First-principles data

According to ωB97M(2)//PBE0-D3(BJ), the gas-phase reaction LaMeCl2 → LaCl2 + Me (remark: not checked against measurements) has a bond dissociation enthalpy at 298 K of 271.6 kJ/mol.

According to rev-vdW-DF2, the surface dissociation step CH₃O* + * → CH₃* + O* on Al/Rh-terminated RhAl(110) has a C-O distance in the transition state (breaking bond) of 1.96 Å, a magnitude of the transition state's imaginary frequency (rigid slab) of 539 cm-1, a net Bader charge on the adsorbate in the transition state of -1.21 e and a zero-point correction to the forward barrier of -0.13 eV.

According to rev-vdW-DF2, atomic H adsorbed on Al/Ni-terminated NiAl(110) precovered with 3.7 (Cp) per nm² (1.64 nm² cell) has a shortest bond from adsorbate H to surface Ni of 1.70 Å and a shortest bond from adsorbate H to surface Al of 1.95 Å.

According to r²SCAN-D4//PBE0-D3(BJ), the gas-phase reaction SiI3N(CH3)2 → SiI3NCH3 + CH3 (remark: not checked against measurements; a structure keeps a stray imaginary mode) has a reaction enthalpy at 298 K of 315.3 kJ/mol.

According to DFT-r2SCAN, Al (space group Fm-3m) has a volume of 15.8 Å³ per atom. Experimentally, it has a volume of 16.60 Å³/atom (diffraction).

According to RPBE, the Si atom adsorbed on the Si-terminated C49-ZrSi₂(021) surface (surface reconstruction not considered) (remark: the same calculation in r2SCAN missed its lab check on pure metals' adatoms; a lower path may exist; another, rearranged cut of this plane is lower; this ideal face wouldn't be stable in equilibrium) has a migration barrier (across [100]) of 1.30 eV.

According to ωB97M(2)//PBE0-D3(BJ), the gas-phase reaction SeH(NH2) → SeH + NH2 (remark: not checked against measurements) has a bond dissociation enthalpy at 298 K of 241.1 kJ/mol.

According to r²SCAN on HSE06 geometries, interstitial Si in 3C-SiC (space group F-43m) (3C polytype, charge +1, spin 1/2, about Cs symmetry, nucleus: Si with 3 C at 1.77 to 1.98 Å and 4 Si at 2.14 to 2.39 Å, part of the defect, 2.14 Å from the atom with the most spin) (remark: this charge is never the stable one; the state is in doubt; the isotropic part lacks core polarization) has an isotropic ²⁹Si hyperfine coupling a of -19.0 MHz and an axial ²⁹Si hyperfine coupling b (A∥ = a + 2b) of -3.99 MHz.